Simulation summary

Crystal, Space group, Case, Functional, Calculated bandgap [eV], measured
HgMg2SeTe2, P3m1, +2.4% biaxial strain in the (0001) plane, DFT-PBEsol, 0.34, -
Ni₂InSb, Fm3̄m, -, DFT-PBEsol, 0.00, -
In4Ga3AlN8, Pm, +3% shear strain between [001] and [010], PBE0@PBE, 2.03, -
GeSiP₂, P3m1, -, DFT-HSE06, 1.55, -
TaNb₃C₄, P6̄m2, "+2.4% (0001) biaxial strain, out-of-plane dimension fixed", DFT-r2SCAN, 0.00, -
Li₂VNbO₆, R3̄, -, DFT-PBE, 1.34, -
Pt₂S₃Se, P3m1, at the lattice parameters of Zr₂S₃Se, vdW-DF-cx, 0.55, -
K₂AgBi, Cmcm, +1.5% axial strain in the [100] direction, HSE06@PBE, 1.15, -
InAlNSb, P3m1, -, revTPSS, 0.00, -
Zn₂SO, Cm, applied [001]–[100] shear of +4.5%, DFT-PBEsol, 1.20, ZnO0.5S0.5 (alloy): band gap 2.6 eV (films by pulsed laser deposition and ALD)
RhCu₂Al₃, Fmm2, external pressure of 2.5 GPa, DFT-r2SCAN, 0.00, -
α-Fe, -, "+3% (001) biaxial strain, out-of-plane dimension fixed", revTPSS, 0.00, "unstrained Fe (Im-3m): band gap 0 eV (a metal, no gap)"
ZrO₂, P4₂/nmc, -, HSE06@PBE, 6.06, band gap 5.8 eV (tetragonal)
B2 NiMn, Pm3̄m, applied [001]–[110] shear of +4.5%, DFT-PBEsol, 0.00, "unstrained NiMn (L1_0, P4/mmm): band gap 0 eV (a metal, no gap)"
SiO2, P6222, -, PBE0, 8.12, "SiO2 (amorphous, fused silica): band gap 9.0 eV (298 K)"
InGaAs₂, P4̄m2, at the lattice parameters of InGaP₂, DFT-PBEsol, 0.47, "Ga0.5In0.5As (alloy): band gap 0.8 eV (polycrystal, 100 K, direct, n = 5e16 to 2.5e18 cm-3, photoconductivity)"
Mg₃P₂, Pn3̄m, -, DFT (LDA), 1.01, Mg3P2 (Ia-3): band gap 1.6 eV (approximate value)
double perovskite Cs₂NaInCl₆, -, "+1.6% (001) biaxial strain, out-of-plane dimension fixed", HSE06@PBE, 4.49, "unstrained Cs2NaInCl6 (Fm-3m): optical gap 4.9 eV (powder, UV-vis absorption)"
K₂TaNbO₆, Amm2, (001) plane strained biaxially by -1.5%, DFT-HSE06, 3.24, unstrained KTa0.5Nb0.5O3 (alloy): band gap 3.6 eV
ZrTiO₄, F4̄3m, at the lattice parameters of GeTiO₄, r²SCAN0, 7.57, "unstrained ZrTiO4 (alloy, Pbcn): band gap 3.65 eV (diffuse reflectance at room temperature)"
Cu₂O, Pn3̄m, -, DFT-HSE06, 1.95, band gap 2.0 eV (bulk)
SnGa₄Se₇, Pc, +0.5% axial strain in the [001] direction, HSE06@PBE, 2.46, unstrained SnGa4Se7 (Pc): band gap 2.55 eV
SnO₂, P4₂/nmc, -, HSE06@PBE, 2.40, SnO2 (phase not stated): band gap 3.5 eV (before swift heavy ion irradiation)
GeSiO₄, P2₁, applied [001]–[010] shear of +2.25%, HSE06@PBE, 5.90, -
GeTiO₄, Cmmm, -, GW (G0W0@LDA), 2.92, -
Al₂AsP, P4̄m2, -, PBE+D3(BJ), 1.27, -
NbMo, Cmmm, external pressure of 4 GPa, DFT-PBEsol, 0.00, -
Bi₄Ti₃O₁₂, C2/m, external pressure of 12 GPa, DFT-PBE, 2.05, Bi4Ti3O12 (phase not stated) at ambient pressure: band gap 2.9 eV (photocatalyst sample)
TaWMoS₆, -, "free-standing 2D crystal, strained -1.2% along both in-plane axes", DFT-r2SCAN, 0.00, -
InGaAl2O6, R3, at 5 GPa, HSE06@PBE, 5.15, -
SnSiO₄, Cmmm, +0.5% axial strain in the [100] direction, GW (G0W0@LDA), 3.79, -
Hg₃Sb₂, Pn3̄m, -, DFT-HSE06, 0.00, -